ScGa<sub>2</sub>Sb<sub>3</sub>Te<sub>9</sub>, 2D slab by GGA-PBEsol -> formation energy -0.26 eV per atom
Nb2CN (space group P-3m1) by PET-OMat-S (machine-learned potential) -> volume 11.1 Å³ per atom
SrSnBr4 (space group P4/nmm) by rev-vdW-DF2 -> volume 31.3 Å³ per atom
magnesium chromite (MgCr<sub>2</sub>O<sub>4</sub>) (space group I4<sub>1</sub>/amd, No. 141) by PBE+U -> lattice constant a 6.005 Å, lattice constant c 8.424 Å [experiment: a = 5.892, c = 8.317 Å (diffraction)]
SnPt<sub>2</sub>Se<sub>6</sub> (space group P-3m1, No. 164), uniaxial [0001] strain of +1% by PBE+D3(BJ) -> volume 21.8 Å³ per atom
Rb<sub>5</sub>AgTe<sub>3</sub> (space group P-62m, No. 189), at 2 gigapascals by HSE06@PBE -> calculated band gap 1.75 eV
α-tungsten monoboride, -1.6% biaxial strain parallel to (001) by r²SCAN -> lattice constant a 3.082 Å, lattice constant c 17.15 Å, density 15.87 g/cm³, mean distance to the nearest neighbour 2.078 Å, shortest distance from W to its first shell of neighbours 2.291 Å, longest distance from W to its first shell of neighbours 2.531 Å [experiment: unstrained WB (α, MoB type, I41/amd): density 15.3 g/cm³; unstrained WB (α-MoB type, tetragonal, I41/amd): a = 3.115, c = 16.92 Å]
rock-salt cobalt monohydride by PET-OMat-S (machine-learned potential) -> longitudinal speed of sound in a polycrystal 6.800 km/s, transverse speed of sound in a polycrystal 3.900 km/s, elastic Debye temperature 697.6 K